Simulation summary

PbSiSn₂ (space group Pmm2), ε_biax = -1.5% in the (001) plane; LDA (VWN); calculated band gap 0.00 eV
LiNaS₂Zn (space group I4̄m2); WC; calculated band gap 1.95 eV [measured: LiNaS2Zn (alloy, P-3m1): band gap 3.41 eV (UV-Vis transmission)]